DFT results

orthorhombic NiSn4 (#69)
functional: LDA+SOC
near-Fermi-level density of states (DOS, window half-width ≈ 0.4 eV): 0.462 states/eV per atom

hcp strontium
functional: PET-OMAD-S (machine-learned potential)
volume per atom: 52.1 A^3/atom
measured: Sr (Fm-3m): volume = 56.32 Å³/atom (diffraction)